Calculated properties

tetragonal Sr2NiTeO6 in P4/mbm, No. 127 | SevenNet-0 (machine-learned potential) | atomic volume: 13.1 Å3/atom [lab value: Sr2NiTeO6 (C2/m): volume 12.34 Å³/atom (diffraction)]
half-Heusler ZrNiSn in F-43m, +1% biaxial strain in the (001) plane | PBEsol | atomic volume: 18.9 Å3/atom [lab value: unstrained ZrNiSn (F-43m): volume 18.91 Å³/atom (diffraction)]
rhombohedral SbInNi2O6 in R3, No. 146 | PBEsol | atomic volume: 10.9 Å3/atom
orthorhombic InGaPSb in Pmm2, No. 25, -2.4% biaxial strain parallel to (100) | r2SCAN | atomic volume: 26.3 Å3/atom